| Formula | Space group | System | Method | Remark | Result | expt. |
|---|---|---|---|---|---|---|
| ZrRh8 | I4/mmm, #139 | - | LAK | doubtful: it includes the strain energy of another functional's geometry | E_form -0.24 eV per atom | - |
| Lu2NBi | P4/nmm, #129 | - | SevenNet-l3i5 (machine-learned potential) | - | E_form -1.30 eV per atom | - |
| C6H16O14 | P-1, #2 | - | PET-OMAD-S+D3(BJ) (machine-learned potential) | - | mean atomic volume 6.9 Å3/atom | volume 7.50 Å³/atom (295 K, diffraction) |
| Ba2ZnSeO6 | Fm-3m, #225 | +1.2% uniaxial strain along [001] | SevenNet-0 (machine-learned potential) | - | strain-induced change in total energy -1.250 meV atom⁻¹; uniaxial stress (tension positive) -1.341 GPa | - |
| Mg3WO6 | R3 | - | MS2 | - | CBM effective mass 2.21 m0 | - |
| W3InO9 | P6mm, #183 | - | optB88-vdW | doubtful: it includes the strain energy of another functional's geometry | E_form -2.31 eV per atom | - |
| NaMg2AlSeS3 | Cm, #8 | -1% biaxial strain in the (010) plane | HSE06 hybrid DFT | - | CBM effective mass 0.26 m0 | - |
| CH6BF4N3 | R3m, #160 | at 3 GPa | PBEsol+D3(BJ) | - | mean atomic volume 7.5 Å3/atom | CH6BF4N3 (R3m) at ambient pressure: volume 9.73 Å³/atom (diffraction) |
| Pd3Al2Sn3 | R-3m, #166 | on the lattice of Pd3In2Sn3 | rev-vdW-DF2 | - | density of states N(E) averaged over approximately EF ± 0.2 eV 0.383 states/eV per atom | - |
| In2Hf2O7 | C2/m, #12 | - | r2SCAN meta-GGA | - | 50th-percentile optical transition energy 9.116 eV | - |
| Y2SnTe4 | P1, #1 | P1 order | HSE06 hybrid DFT | - | density 5.421 g/cm^3; average distance from each atom to its closest neighbor 3.034 Å; a 8.366 Å; lattice parameter b 8.605 Å; c-axis length 8.864 Å | - |
| Nb2WSi3C6 | P3m1 | - | r2SCAN meta-GGA | - | mean atomic volume 12.0 Å3/atom | - |
| CuMgAlSe3 | Cm, #8 | - | r2SCAN meta-GGA | - | E_form -0.97 eV per atom | - |
| Hf2VC2N | Imm2, #44 | on the lattice of Hf2NbC2N | r2SCAN+SOC | - | density of states N(E) averaged over approximately EF ± 0.2 eV 0.432 states/eV per atom | - |
| MgIn2Se4 | I422 | at 4 GPa | r2SCAN meta-GGA | - | 50th-percentile optical transition energy 4.502 eV | - |
| B4NP2As | Pmm2, #25 | at 2 GPa | HSE06+D3(BJ) | - | mean atomic volume 13.3 Å3/atom | - |